When NaAsF4 (No. 5) is calculated with GGA-PBEsol, the E_form is -2.35 eV atom⁻¹.
We ran GGA-PBEsol on LaCoBe2 (R-3m) and found that its E_form is -0.06 eV atom⁻¹.
When Hg2CdP2 (No. 24) is calculated with HSE, the E_form is 0.10 eV atom⁻¹.
When Fr2SnBi2 (No. 12) is calculated with r2SCAN+rVV10, the E_form is -0.36 eV atom⁻¹.
When Sr4CdZnP4 (P21/m) is calculated with r²SCAN, the E_form is -1.08 eV atom⁻¹.
We ran r2SCAN+rVV10 on Zn2TeSe (No. 122) and found that its E_form is -0.67 eV atom⁻¹.
We ran r2SCAN+rVV10 on KYBeSe3 (No. 63) and found that its E_form is -1.63 eV atom⁻¹.
We ran r2SCAN+U on LiCrF4 (Cmmm) and found that its E_form is -3.10 eV atom⁻¹.
When CaRh (No. 62) is calculated with r²SCAN, the E_form is -0.31 eV atom⁻¹.
In the lab, BiSBr (Pnma) shows a formation enthalpy of -168.2 kJ/mol, or -0.5811 eV/atom (powder, 298 K, decomposition pressure measurements). We ran r2SCAN+rVV10 on BiSBr (Pnma) and found that its E_form is -0.62 eV atom⁻¹.
We ran r²SCAN on Ti3Mo (No. 63) and found that its E_form is 0.00 eV atom⁻¹.
When Na5VS4Cl2 (No. 38) is calculated with r2SCAN+rVV10, the E_form is -1.49 eV atom⁻¹.
We ran r2SCAN+rVV10 on SrRhAs (P213) and found that its E_form is -0.99 eV atom⁻¹.
We ran r2SCAN+rVV10 on Rb3Mg2H7 (No. 139) and found that its E_form is -0.35 eV atom⁻¹.
When zircon-type ScPO4 (No. 141) is calculated with HSE, the E_form is -3.06 eV atom⁻¹.
We ran r2SCAN+rVV10 on Zn2P2S6 (No. 12) and found that its E_form is -0.53 eV atom⁻¹.
When Li2B2Se5 (No. 67) is calculated with r²SCAN, the E_form is -0.59 eV atom⁻¹.
We ran r²SCAN on Hg24Pb17Se11 (No. 8) and found that its E_form is -0.27 eV atom⁻¹.
When CaNiZnSi2 (I4mm) is calculated with r²SCAN, the E_form is -0.40 eV atom⁻¹.
We ran r²SCAN on Rh3InSnSb (No. 174) and found that its E_form is -0.45 eV atom⁻¹.
When CaAcSb (No. 139) is calculated with GGA-PBEsol, the E_form is -0.89 eV atom⁻¹.
We ran r2SCAN+rVV10 on Ba7SrTi8O24 (No. 160) and found that its E_form is -3.49 eV atom⁻¹.
We ran HSE on CsLu(CO3)2 (No. 166) and found that its E_form is -2.22 eV atom⁻¹.
We ran r2SCAN+rVV10 on TaSbO4 (Cc) and found that its E_form is -2.46 eV atom⁻¹.
In the lab, TiN (Fm-3m) shows a formation enthalpy of -80 kcal/mol (298 K). When TiN (No. 194) is calculated with r²SCAN, the E_form is -1.89 eV atom⁻¹.
We ran r²SCAN on TaSeS (No. 160) and found that its E_form is -1.06 eV atom⁻¹.
We ran r²SCAN on Ti6C (P-3m1) and found that its E_form is -0.28 eV atom⁻¹.
When NaZn2As2 (I4/mmm) is calculated with rev-vdW-DF2, the E_form is -0.24 eV atom⁻¹.
When Pt2H (P-4m2) is calculated with r2SCAN+rVV10, the E_form is 0.11 eV atom⁻¹.
We ran r2SCAN+rVV10 on CuIn3I4 (No. 217) and found that its E_form is -0.38 eV atom⁻¹.
In experiments on LaNi2 (phase not stated), the formation enthalpy is -59.9 kJ/mol. When LaNi2 (No. 141) is calculated with r²SCAN, the E_form is -0.25 eV atom⁻¹.
When Tl2Nb3S6 (No. 155) is calculated with r2SCAN+rVV10, the E_form is -1.16 eV atom⁻¹.